First-principles data

GeBiSbTe4 (P2/m), +3% biaxial strain in the (100) plane by LDA => computed band gap 0.00 eV [experimental value: unstrained GeBiSbTe4 (trigonal, R-3m): band gap 0.2 eV]
ordered Hf0.5Ti0.5Se2, freestanding sheet, +2% uniaxial strain along a shortest lattice vector by r2SCAN => computed band gap 0.17 eV
ordered In0.5Ga0.5S, freestanding sheet, +2% biaxial strain in its plane by HSEsol => computed band gap 2.24 eV
β-MoGe2, +3.6% shear strain between [100] and [001] by r2SCAN => computed band gap 0.00 eV [experimental value: unstrained MoGe2 (phase not stated): band gap 0 eV (metallic, no gap)]
ordered Mg0.5Cd0.5Te (R3m) by HSE06 => computed band gap 2.05 eV
Na4Mg2SeS3 (Fmm2), +3% uniaxial strain along [010] by PBE0@PBE => computed band gap 4.23 eV
SnGeO2 (P4/nmm) by HSE06@PBE => computed band gap 1.54 eV
TaNaO3 (R3c) by HSE06 => computed band gap 4.23 eV [experimental value: TaNaO3 (perovskite): band gap 4.0 eV (approximate value)]
ordered In0.25Al0.75N (Pm) by PBE => computed band gap 2.00 eV
Zr3Se2S4 (P-1), +1% biaxial strain in the (001) plane, other dimensions held by HSE06@PBE => computed band gap 1.69 eV
In3Ag2Au3Pd4 (P-3m1), at 12 GPa by SCAN => computed band gap 0.00 eV
CsKAs2F12 (P-1) by HSE06@PBE => computed band gap 7.84 eV
alpha-GeSe by GW (G0W0@PBEsol) => computed band gap 0.85 eV [experimental value: band gap 1.16 eV (orthorhombic)]
HfTaS3Te (P3m1), at 0.5 GPa by r2SCAN+D3(BJ) => computed band gap 0.00 eV
monoclinic ZrO2 (P21/c), at 7.5 GPa by LDA (VWN) => computed band gap 3.94 eV [experimental value: ZrO2 (P21/c) at ambient pressure: band gap 5.5 eV]
ReB4 (Immm), +2.25% biaxial strain in the (010) plane by optB88-vdW => computed band gap 0.00 eV
ScTaO4 (P-4m2) by GW (G0W0@PBE) => computed band gap 3.98 eV
TiSiC2 (P3m1), -0.75% biaxial strain in the (0001) plane by HSE06 => computed band gap 1.71 eV
FeLa2SrO6 (R-3) by PBEsol (remark: doubtful: the gap is so narrow that the bands may be crossed or inverted) => computed band gap 0.04 eV
ordered Mg0.5Zn0.5O (P3m1), +2.4% uniaxial strain along [0001] by GW (G0W0@PBE) => computed band gap 3.33 eV [experimental value: Mg0.5Zn0.5O (alloy, P63mc): band gap 4.5 eV (film)]
AlInO3 (R32), -1% biaxial strain in the (10-10) plane by rSCAN => computed band gap 3.29 eV
NiCo2Ru2Si10 (R3m), +1.5% uniaxial strain along [0001], other dimensions held by PBE => computed band gap 0.00 eV
Pb2LuAsO6 (P4/mmm), at 20 GPa by PBEsol => computed band gap 0.00 eV
BiSbTe3 (R3m) by LDA => computed band gap 0.20 eV